First-principles data

Formula  Space group  Theory  Lattice parameter a [Å]  b [Å]  Lattice constant c [Å]  experiment
orthorhombic palladium(II) iodate  No. 61  LDA  5.547  5.789  14.951  a = 5.839, b = 6.037, c = 15.071 Å (293 K, diffraction, on the paper's own axes)